First-principles data

Task: estimate the HSE03 result for SnSSe (P21/m).
Answer: calculated band gap 1.1 eV
In experiments on SnSSe (alloy, P-3m1), the band gap is 1.59 eV (nanostructure, diffuse reflectance).

Task: estimate the BLYP result for the SnZnAsSb (11-20) surface (R3m) (4.3 Å thin film).
Answer: E_vac − E_CBM 4.0 eV